HSE06@PBE gives ordered Al0.75Ga0.25N in Pm-3m, cubic (+0.75% biaxial strain in the (001) plane) a computed min. direct gap of 3.114 eV. Experiment gives Al0.75Ga0.25N (alloy, P63mc) a band gap of 5.2 eV (film, doped, 295 K, photoluminescence).

GGA-PBE predicts that W2MoSi6 in C222, orthorhombic (+2% biaxial strain in the (001) plane) (remark: without LO-TO splitting) has a highest Γ-point phonon frequency of 412 cm^-1.

GGA-PBE gives ordered Ge0.5Si0.5C in P-4m2, tetragonal (remark: without LO-TO splitting) a highest Γ-point phonon frequency of 762 cm^-1.

GGA-PBEsol predicts that beta-silicon nitride in P63/m, hexagonal (-2.4% biaxial strain in the (10-10) plane) (remark: without LO-TO splitting) has a highest Γ-point phonon frequency of 1081 cm^-1. Experiment gives unstrained Si3N4 (P63/m) a highest zone-centre phonon of 1047 cm⁻¹ (Raman).

MACE-MPA-0 (machine-learned potential) predicts that ZnNiPCl in I-4m2, tetragonal has an elastic constant C44 of 7.27 GPa and an isotropic Poisson ratio (VRH) of 0.430.

GGA-PBEsol gives Fe12Pt3Pd in I4/mmm, tetragonal (+2% uniaxial strain along [001], other dimensions held) a net magnetization of 2.06 Bohr magnetons per atom.

vdW-DF-cx gives rock-salt ScN in Fm-3m (on the lattice of HfN) a N(E) within ~0.2 eV of E_F of 0.024 states/eV per atom.

GGA-PBEsol gives ordered TiSe0.5S0.5 in Imm2, orthorhombic (+1.5% biaxial strain in the (100) plane, other dimensions held) a computed electronic band gap of 0.00 eV.

GGA-PBE predicts that ordered In0.5Ga0.5N in P-4m2, tetragonal (-1% biaxial strain in the (001) plane) has an E_strain of 1.641 meV per atom and a mean in-plane stress (negative in compression) of -1.881 GPa.

LDA gives NiPS3 in C2/m (+2.25% shear strain between [100] and [010]) (remark: doubtful: the gap is so narrow that the bands may be inverted) a directionally averaged hole effective mass (harmonic mean) of 0.677 m₀.

PET-OMat-S (machine-learned potential) predicts that ordered Si1.5Ge0.5C in P3m1, trigonal has an E_form of 0.08 eV per atom.

GGA-PBE gives Hf2SeSF4 in P4/mmm, tetragonal an atomic volume of 21.4 Å^3/atom.

r²SCAN predicts that TaSnPtS6 in P3m1, trigonal has a N(E) within ~0.2 eV of E_F of 0.224 states/eV per atom.

HSE06 gives CuSe2NbO7 in Cmcm a computed min. direct gap of 1.307 eV.

LDA gives titanium disulfide in P-3m1, trigonal (+3% biaxial strain in the (0001) plane, other dimensions held) (remark: doubtful) a N(E) within ~0.2 eV of E_F of 0.174 states/eV per atom.

rev-vdW-DF2 gives FeBN2 in P-3m1 an atomic volume of 9.7 Å^3/atom.

PET-OMat-S (machine-learned potential) predicts that kesterite-type CZTS has an atomic volume of 20.3 Å^3/atom. Measurements on it find a volume of 20.02 Å³/atom (293 K, diffraction).

MACE-MPA-0 (machine-learned potential) gives MgZnO2 in Cm (Cm order with 50% unlike pairs) an energy difference ΔE with respect to the Cm arrangement having 56% dissimilar-atom pairs of 1.334 meV per atom.

GGA-PBEsol predicts that Sr2HfSnO6 in P4/mmm (remark: doubtful) has a directionally averaged hole effective mass (harmonic mean) of 1.270 m₀.

GGA-PBE predicts that HgZnS2 in P63mc has a minimum optical phonon frequency ω_min at the Γ point (imaginary modes negative) of 23.22 cm^-1.

rev-vdW-DF2 gives ZrTiPtSe6 in R3, rhombohedral (remark: doubtful: the gap is so narrow that the bands may be inverted) an electron effective mass of 1.02 m₀.

HSE06 predicts that CdHgSeTe in P3m1 has a computed electronic band gap of 0.34 eV.

GGA-PBEsol predicts that BaHfGe2Cl in Cc, monoclinic (-2.4% uniaxial strain along [100]) has an atomic volume of 25.4 Å^3/atom.

r²SCAN gives Ti3Co5 in Im-3m, cubic a net magnetization of 0.61 Bohr magnetons per atom.

PET-MAD-S 1.6 (machine-learned potential) predicts that RhPt in R-3m, rhombohedral has a minimum optical phonon frequency ω_min at the Γ point (imaginary modes negative) of 128.9 cm^-1.

GGA-PBE predicts that Mn3ZnN in Pm-3m, cubic (remark: not the ground state) has a net magnetization of 0.83 Bohr magnetons per atom.

r²SCAN gives Co2PtNiP2 in P-62m (remark: doubtful: it includes the strain energy of another functional's geometry) an E_form of -0.27 eV per atom.

GGA-PBE predicts that CrVO3 in R32, rhombohedral (+2% biaxial strain in the (0001) plane) has an a-axis length of 5.022 Å, a c-axis length of 13.80 Å, a density of 4.990 g cm⁻³, an average nearest-neighbour interatomic distance of 1.984 Å, a shortest bond length from O to its first coordination sphere of 1.981 Å and a longest O–neighbour distance in the first coordination sphere of 2.054 Å.

LDA predicts that MoTi3V2N6 in Pmm2, orthorhombic has an E_form of -1.87 eV per atom.

r²SCAN+D3(BJ) gives Cs2CuF6 in Fm-3m, cubic a N(E) within ~0.2 eV of E_F of 0.606 states/eV per atom, a spin polarization around the Fermi energy of 100 % and a highest spin moment of any atom of 0.589 Bohr magnetons.

PET-OMat-S+D3(BJ) (machine-learned potential) gives Al4AsSb3 in R3m (+1% biaxial strain in the (0001) plane) an atomic volume of 27.9 Å^3/atom.

GGA-PBEsol predicts that La2RuGaO6 in P4/mmm, tetragonal has an atomic volume of 11.8 Å^3/atom.